Calculated properties

Task: estimate the HSE06@PBE result for Se_Br (site 3 of 3) in monoclinic K2SnBr6 (8.33% Se).
Answer: net spin magnetic moment per cell 1 Bohr magnetons and highest spin magnetic moment among all atomic sites 0.339 Bohr magnetons

Q: What does DFT (PBEsol) give for CoPt2NiSi2 (R3m)?
A: The unit-cell parameter a is 3.827 angstrom, the c-axis lattice parameter is 19.09 angstrom, the crystal density is 11.60 g/cm^3, the average distance from each atom to its closest neighbor is 2.282 angstrom and the minimum interatomic distance is 2.228 angstrom.

Q: What does PET-OMat-S (machine-learned potential) give for Mg_Cd in Pd5CdSe (P4/mmm, no. 123) (1 in 4)?
A: The substitution energy is -0.9 eV.

Q: What does DFT (PBE) give for K3B2Nb3O12 (P-62m, no. 189)?
A: The calculated energy gap is 2.1 eV.

Task: estimate the RPBE result for the (110) surface of zinc-blende SiGe (F-43m) (4.0 Å film, hydrogen-capped).
Answer: E_vac − E_VBM 5.0 eV

Q: What does vdW-DF-C09 give for the zinc-blende BP (110) surface (F-43m, no. 216) (20.9 Å film)?
A: The E_vac − E_VBM is 5.4 eV.

Q: What does PBE+D3(BJ) give for a two-dimensional crystal of Sn2SSe3 (Pm, no. 6) (1 layer) (remark: doubtful)?
A: The electron effective mass m* is 0.33 mₑ.

Q: What does r2SCAN+SOC give for the WMo (010) surface (Cmmm, no. 65) (8.9 Å film) (remark: doubtful: it includes the strain energy of another functional's geometry)?
A: The surface energy γ is 3.3 J m-2.

Q: What does DFT (PBEsol) give for neutral V_Ti (site 1 of 2) in CuFeTi2O6 (R3, no. 146) (40-atom cell) (remark: doubtful)?
A: The net spin magnetic moment per cell is 16 Bohr magnetons.

Task: estimate the DFT (PBE) result for Bi_Pb in In4Sn3Pb (I-42m, no. 121) (1 in 4).
Answer: DOS within ~0.4 eV of E_F 0.520 states/eV per atom

Task: estimate the HSE06@PBE result for Zn2SSe (P-4m2, no. 115) (under -1% of biaxial strain in the (001) plane).
Answer: calculated widest DOS gap near the Fermi level E_F 2.528 eV and calculated energy gap between occupied and unoccupied states 2.528 eV

Q: What does r2SCAN+rVV10 give for CoAuSi2 (Pmn2_1, no. 31)?
A: The V/N is 14 Å³ per atom.

Task: estimate the HSE06@PBE result for a two-dimensional crystal of 2H-GaS (2 layers).
Answer: calculated minimum direct energy gap 3.136 eV
Experiment gives bulk GaS (P63/mmc) a smallest direct gap of 3.05 eV.

Q: What does PBE+D3(BJ) give for As_S (site 1 of 2) in Pt4S2Se5Te (Cm, no. 8) (16.7% As)?
A: The unit-cell parameter a is 11.76 angstrom, the b is 3.769 angstrom, the c-axis lattice parameter is 11.68 angstrom, the average nearest-neighbor distance at the 3-coordinate dopant site is 2.535 angstrom and the lattice volume change on a per-atom basis is -0.552 %.

Task: estimate the r2SCAN meta-GGA result for In_Ge in Pd2GeSi (Pmn2_1, no. 31) (25% In).
Answer: unit-cell parameter a 3.451 angstrom, b 5.846 angstrom, c-axis lattice parameter 6.274 angstrom, average nearest-neighbor distance at the 8-coordinate dopant site 2.771 angstrom and lattice volume change on a per-atom basis 2.286 %

Task: estimate the DFT-LDA result for neutral V_Ge (site 2 of 2) in SnGe2Te3 (Cm, no. 8) (24-atom cell, from the pure elements) (remark: doubtful: it includes the strain energy of another functional's geometry).
Answer: formation energy E_f 0.7 eV

Q: What does DFT (PBE) give for the hexagonal GaP (10-10) surface (6.6 Å film)?
A: The E_vac − E_VBM is 5.4 eV.
Measurements on GaP (F-43m) find an ionisation energy of 5.86 eV.

Task: estimate the revPBE+D3(BJ) result for neutral V_Ga (site 4 of 4) in InGa4AlN6 (Cm, no. 8) (36-atom cell).
Answer: net spin magnetic moment per cell 2.959 Bohr magnetons and highest spin magnetic moment among all atomic sites 0.759 Bohr magnetons

Task: estimate the DFT (PBE) result for the MnP-type NiSi (100) surface (5.1 Å film).
Answer: DOS within ~0.2 eV of E_F 0.731 states/eV per atom

Task: estimate the DFT (PBE) result for neutral V_Ti in Zr3TiN4 (P4/mmm, no. 123) (under +0.75% of biaxial strain in the (001) plane, 32-atom cell, from the pure elements).
Answer: formation energy E_f 2.2 eV

Task: estimate the MACE-MPA-0 (machine-learned potential) result for the (101) surface of HfZr4O10 (I4/m) (8.5 Å film).
Answer: surface energy γ 0.8 J m-2

Q: What does HSE06@PBE give for a two-dimensional crystal of PbI2 (P6_3mc, no. 186) (2 layers)?
A: The calculated energy gap is 3.1 eV.
As measured, bulk PbI2 (4-layer polytype, P63mc) has a band gap of 2.54 eV (1.5 K).

Task: estimate the r2SCAN+D3(BJ) result for a two-dimensional crystal of 3R-WS2 (2 layers).
Answer: harmonic mean of the directional hole effective masses 0.945 mₑ

Q: What does DFT (PBE) give for TaAsO5 (P4/nmm, no. 129)?
A: The static dielectric constant is 18.